DFT results

| Compound | Symmetry | Case | experiment | Theory | Remark | Result |
|---|---|---|---|---|---|---|
| MoVTi₂C₄ | R3m | (112̄0) surface plane, t_film = 7.5 Å | - | r2SCAN | - | calculated band gap 0.00 eV |
| Cd₂Pb₄TeSSe₄ | C2 | - | - | HSE06 | - | energy of mixing from Pb2CdSSe2 and Pb2CdTeSe2 in the Imm2 structure -0.489 meV/atom |
| Ir₃Ta | R3̄m | - | - | SevenNet-0 (machine-learned potential) | - | elastic constant C44 46.33 GPa; Poisson's ratio (Hill average) 0.422; longitudinal speed of sound in a polycrystal 4.334 km/s; transverse speed of sound in a polycrystal 1.590 km/s; elastic Debye temperature 217.2 K |
| PdRhTi₄ | P4/mmm | (1 0 1) surface plane, t_film = 11.6 Å | - | HSE12s | - | calculated band gap 0.00 eV |
| Bi₂Lu₂Cs₂S | I4/mmm | point defect V_Lu[0], 35-atom supercell, elemental reference states | - | HSE06 | doubtful: it includes the strain energy of another functional's geometry | formation energy 3.15 eV |
| TiNaCsO₃ | Cmcm | point defect P_O (6-fold site), 1/18 substitution | - | HSE06 | - | lattice constant a 5.965 Å; lattice constant b 13.52 Å; lattice constant c 5.554 Å; mean distance from the doped site to its nearest neighbour 2.401 Å; change in volume per atom 16.90 % |
| monoclinic VTe2 | C2/m | sheet, 2 layers | VTe2 (P-3m1): work function 4.7 eV (film, 1 layer, (001) face, 300 K, synchrotron photoemission) | r2SCAN+D3(BJ) | doubtful | work function 5.06 eV |
| LaKSiS₄ | P2₁ | point defect Hᵢ[0], calculated in a cell of 28 atoms | - | HSE06 | - | calculated widest gap near the Fermi level 3.651 eV; calculated gap between filled and empty levels 0.000 eV |
| CuNiSrSi | P6̄m2 | point defect Cuᵢ[0], calculated in a cell of 32 atoms | - | r2SCAN | - | density of states within about 0.4 eV of the Fermi level 0.459 states/eV per atom |
| Ba2Pd4AuSb3 | P-4m2 | neutral Pd vacancy (site 1 of 3), 30-atom cell | - | HSE06 | - | density of states within about 0.4 eV of the Fermi level 0.405 states/eV per atom |
| foordite Nb₂SnO₆ | - | (0 0 1) surface plane, t_film = 5.6 Å | - | r2SCAN | doubtful: the cells may differ in a second way, such as a distortion that only some of them made, so their differences needn't come from the stated change | surface energy 0.48 J/m² |
| Ga₉Fe₂La | P6/mmm | point defect V_Fe[0], calculated in a cell of 24 atoms | - | r2SCAN | - | density of states within about 0.4 eV of the Fermi level 0.375 states/eV per atom |
| rutile SnO₂ | P4₂/mnm | point defect Se_O, 12.5% Se substitution | undoped SnO2 (P42/mnm): band gap 3.6 eV (300 K, optical) | DD-RSH-CAM+SOC | - | calculated widest gap near the Fermi level 1.589 eV; calculated gap between filled and empty levels 1.589 eV |
| Zn₄Au₂Zr₃ | - | (001) film, film thickness ca. 14 Å, Miller–Bravais indices {10-11} in the underlying hexagonal lattice | - | r2SCAN | - | density of states within about 0.2 eV of the Fermi level 0.580 states/eV per atom |
| RhRuBa₂Ge₂ | P4̄m2 | point defect Ni_Rh, 1/4 substitution | - | PBEsol | - | density of states within about 0.4 eV of the Fermi level 0.622 states/eV per atom |
| TaGaBa₄O₈ | Cmmm | point defect S_O (next to 1 Ga and 1 Ta), 1/24 substitution | - | PBEsol | - | calculated widest gap near the Fermi level 3.042 eV; calculated gap between filled and empty levels 3.042 eV |